Task: estimate the r2SCAN+rVV10 result for KScS2 (space group R-3m).
Answer: modulus of elasticity in shear 36 GPa and elastic modulus (E) 89 GPa

Task: estimate the DFT-r2SCAN result for the (041) surface of La2Fe2Te5 (space group Cmc21) (remark: may be polar).
Answer: E_surf 0.44 J/m^2

Q: What does Boltzmann equation in the hybrid HSE06, with Sn's mass set to 47.9 give for monoclinic tin(IV) selenite (space group P21/c, monoclinic) (temperature: 300, grain: 50, mass of: Sn, mass: 47.9)?
A: The κl,avg (grain size 50 nm, T = 300 K, BTE/HSE06, mass of one species changed) is 2.83 W m-1 K-1.

Q: What does r2SCANh give for tetragonal Cu2InBSe4 (space group I-42m, tetragonal)?
A: The magnetization M is 0.00 μ_B/atom.

Q: What does DFT-r2SCAN give for orthorhombic HfWSi (space group Pnma, orthorhombic)?
A: The incompressibility is 211 GPa.

Task: estimate the DFT-r2SCAN result for YNi3ZnAl (space group P-62m).
Answer: width of the photon-energy range with indefinite permittivity 0.00 eV, chroma √(a*² + b*²) 11, L* 83, a* (CIE 1976 L*a*b*) -1, b* value 11 and minimum plasma frequency over polarization directions 2.09 eV

Q: What does r2SCAN+rVV10 give for a monoclinic Ag2BeSiS4(011) slab (space group Pc, monoclinic)?
A: The E_surf is 0.48 J/m^2.

Q: What does r2SCAN+rVV10 give for monoclinic AgCuZrTe3 (space group C2/m, monoclinic)?
A: The volume per atom is 26.6 Å^3/atom.

Q: What does DFT-r2SCAN give for a monoclinic Li3Zn3Ti6O16(101) slab (space group P21, monoclinic)?
A: The E_surf is 1.16 J/m^2.

Q: What does DFT-r2SCAN give for CsCl-type LaCd?
A: The magnetization M is 0.23 μ_B/atom.

Q: What does DFT-r2SCAN give for hexagonal WRh3 (space group P63/mmc, hexagonal)?
A: The magnetization M is 0.00 μ_B/atom.

Task: estimate the r2SCAN+U result for an orthorhombic LiNiAsO4(100) slab (space group Imma, orthorhombic).
Answer: E_surf 1.28 J/m^2

Task: estimate the HSEsol result for orthorhombic GaGeBr (space group Cmcm, orthorhombic).
Answer: computed direct band gap 0.94 eV, mass per unit volume 4.51 g cm⁻³ and energy above the convex hull of competing phases -7 meV/atom

Q: What does DFT-r2SCAN give for a Heusler Rh2MnSn(221) slab?
A: The WF is 4.26 eV.

Task: estimate the DFT-r2SCAN result for Y12Pd6Al (space group Im-3).
Answer: computed band-gap energy 0.00 eV

Q: What does r2SCAN+rVV10 give for cubic Li2CuSb (space group F-43m, cubic)?
A: The enthalpy of formation is -0.47 eV per atom.

Task: estimate the DFT-r2SCAN result for RhZn (space group Pm-3m) (spin-orbit: if heavy).
Answer: ρ(300 K) for 8 nm × 8 nm wire (r2SCAN, SOC-corrected where applicable) 15.2 μΩ-cm

Task: estimate the DFT-r2SCAN result for the (100) surface of La3RhPd (space group P21/c).
Answer: E_surf 0.76 J/m^2

Task: estimate the r2SCAN+rVV10 result for a tetragonal Hg2GeSe4(101) slab (space group I-4, tetragonal) (remark: may be polar).
Answer: E_surf 0.50 J/m^2

Q: What does DFT-r2SCAN give for cubic Mo7Tc (space group Im-3m, cubic)?
A: The superconducting gap variation over the Fermi surface (r2SCAN) is 53 %, the ξ_clean (r²SCAN) is 61 nm, the clean-limit London penetration depth (r2SCAN) is 38 nm, the λep⟨(ħω)²⟩ with the r²SCAN functional is 363 meV² and the logarithmic average phonon frequency ω_log in r2SCAN is 21.2 meV.

Measurements on VN (Fm-3m) find a plasma energy of 6.4 eV (film, 300 nm, spectroscopic ellipsometry).
Q: What does r2SCAN, from the Fermi surface give for rock-salt VN (space group Fm-3m)?
A: The mean plasma energy ħω_p is 5.29 eV.

Q: What does DFT-HSE06 give for BaO3 (space group P-421m)?
A: The computed band-gap energy is 4.26 eV.

Task: estimate the DFT-r2SCAN result for cubic Li2PdGa (space group F-43m, cubic).
Answer: net transport spin polarization along the majority-spin direction 0.00 %, minimum plasma frequency over all directions 7.60 eV, intraband plasma frequency maximised over crystal directions 7.60 eV, product of bulk resistivity and electron mean free path 8.3 10⁻¹⁶ Ω m², best-axis resistivity scaling figure of merit ρ0 × λ 8.3 10⁻¹⁶ Ω m² and (ρλ)_max (worst axis) 8.3 10⁻¹⁶ Ω m²

Task: estimate the DFT-HSE06 result for monoclinic La2GaN3 (space group C2/c, monoclinic).
Answer: computed direct band gap 2.77 eV

Q: What does derived from AMSET without the carriers' screening of phonons (r2SCAN's bands fitted to HSE06's, with spin-orbit coupling), and from the phonons' Boltzmann equation (r2SCAN) give for ilmenite-type ZnSnO3 (space group R-3)?
A: The figure of merit zT at 900 K and optimal electron doping, with κl scaled from its 300 K value is 0.099.

Task: estimate the DFT-r2SCAN result for tetragonal Li8Ag (space group I4/mmm, tetragonal) (spin-orbit: if heavy).
Answer: Allen-Dynes logarithmic average frequency ωln (r2SCAN, any SOC correction included) 15.4 meV, London magnetic penetration depth of the defect-free crystal (r2SCAN plus any SOC correction) 41 nm, r2SCAN superconducting coherence length in the clean limit, including any spin-orbit correction 1568 nm and λep⟨(ħω)²⟩ 241 meV²

Task: estimate the B3LYP result for cubic BAs (space group F-43m).
Answer: magnetization M 0.00 μ_B/atom

Q: What does DFT-PBEsol give for a hexagonal Cu2HfGa(11-21) slab (space group P63/mmc, hexagonal) (remark: perhaps lowered by a distortion)?
A: The E_surf is 2.01 J/m^2.

Q: What does DFT-r2SCAN give for a monoclinic Mg2Pt2Ga(010) slab (space group C2/c, monoclinic)?
A: The WF is 4.13 eV.

Q: What does ensemble Monte Carlo (on r2SCAN's valleys corrected by HSE06) give for cubic ordered AlSb0.25P0.75 (space group P-43m, cubic)?
A: The electron vd,max is 1.641 10⁷ cm/s, the average electron transit velocity for the first 50 nm traveled in a 100 kV/cm field is 1.94 10⁷ cm/s and the v_drift (electrons, F = 100 kV/cm) is 1.59 10⁷ cm/s.

Task: estimate the DFT-r2SCAN result for triclinic magnesium pyrosulfate (space group P-1, triclinic).
Answer: volume per atom 13.5 Å^3/atom

Experiment gives CuFeO2 (R-3m) an ordered moment of 4.4 μB (delafosite, for Fe) and a saturation moment per atom of 1.25 μB (delafossite, rhombohedral, powder, in a saturating field, 8 K, pulsed-field magnetization).
Task: estimate the DFT-HSE06 result for 3R-cuprous ferrite.
Answer: maximum local magnetic moment 4.06 Bohr magnetons and saturation magnetization 1.27 T